Calculated properties

Crystal; Space group; Theory; Remark; Result; experiment
AlRh2Er2; Immm; DFT (r2SCAN); 4f levels left out; computed band gap 0.00 eV; -
CrB; Cmcm; DFT (r2SCAN); -; bulk modulus 285 GPa; bulk modulus 269 GPa (powder, X-ray diffraction under hydrostatic compression)